Calculated properties

Compound  Space group  Case  Functional  Result  experimental value
Tl5Te3  I4/mcm  +2% biaxial strain in the (100) plane  DFT (PBEsol)  lattice constant c 12.96 Å; density 9.293 g/cm³; mean distance to the nearest neighbour 3.184 Å; shortest distance from Tl to its first shell of neighbours 3.166 Å; longest distance from Tl to its first shell of neighbours 4.085 Å; strain normal to the (100) plane -1.600 %  unstrained Tl5Te3 (Cr5B3 type, I4/mcm): density = 9.29 g/cm³ (X-ray density, X-ray diffraction); unstrained Tl5Te3 (I4/mcm): a = 8.93, c = 12.589 Å (diffraction)
Sn$_3$CuO$_4$  P4mm  (100) in-plane biaxial strain of -2.4%  PBE+D3(BJ)  lattice constant c 4.525 Å; density 6.179 g/cm³; mean distance to the nearest neighbour 2.056 Å; shortest distance from Cu to its first shell of neighbours 1.954 Å; longest distance from Cu to its first shell of neighbours 1.954 Å; strain normal to the (100) plane 0.540 %  -
ordered Mg$_{0.5}$Zn$_{0.5}$O  R$\bar{3}$m  under uniaxial strain of -1.6% in the [1$\bar{1}$00] direction  DFT (PBEsol)  lattice constant c 14.67 Å; density 5.333 g/cm³; mean distance to the nearest neighbour 2.087 Å; shortest distance from O to its first shell of neighbours 2.080 Å; longest distance from O to its first shell of neighbours 2.151 Å; mean transverse strain 0.449 %  -
TiNb$_2$MoCo$_8$  P$\bar{4}$m2  (100) in-plane biaxial strain of +1%  DFT (PBE)  lattice constant c 6.744 Å; density 8.824 g/cm³; mean distance to the nearest neighbour 2.483 Å; shortest distance from Nb to its first shell of neighbours 2.733 Å; longest distance from Nb to its first shell of neighbours 2.951 Å; strain normal to the (100) plane -0.751 %  -
Al$_3$P$_2$As  P3m1  (10$\bar{1}$0) in-plane biaxial strain of +2.25%  DFT (PBEsol)  lattice constant c 9.813 Å; density 2.755 g/cm³; mean distance to the nearest neighbour 2.402 Å; shortest distance from P to its first shell of neighbours 2.392 Å; longest distance from P to its first shell of neighbours 2.414 Å; strain normal to the (10-10) plane -1.508 %  -
GaAl2P3  I-4m2  +1% biaxial strain in the (100) plane  DFT (PBEsol)  lattice constant c 16.53 Å; density 2.905 g/cm³; mean distance to the nearest neighbour 2.370 Å; shortest distance from Al to its first shell of neighbours 2.370 Å; longest distance from Al to its first shell of neighbours 2.383 Å; strain normal to the (100) plane -0.594 %  -
ordered Ge$_{0.2}$Si$_{0.8}$  R$\bar{3}$m  under uniaxial strain of +0.75% in the [1$\bar{1}$00] direction  DFT (PBE)  lattice constant c 47.72 Å; density 2.910 g/cm³; mean distance to the nearest neighbour 2.374 Å; shortest distance from Ge to its first shell of neighbours 2.403 Å; longest distance from Ge to its first shell of neighbours 2.485 Å; mean transverse strain -0.148 %  -
MnSe  P6$_3$/mmc  (10$\bar{1}$0) in-plane biaxial strain of +1%  DFT (PBEsol)  lattice constant c 6.109 Å; density 6.202 g/cm³; mean distance to the nearest neighbour 2.606 Å; shortest distance from Se to its first shell of neighbours 2.606 Å; longest distance from Se to its first shell of neighbours 2.623 Å; strain normal to the (10-10) plane -0.731 %  unstrained MnSe (Fm-3m): density = 5.45 g/cm³; unstrained MnSe (NiAs type, P63/mmc): a = 3.87, c = 6.3 Å (powder, 4.2 K, neutron diffraction)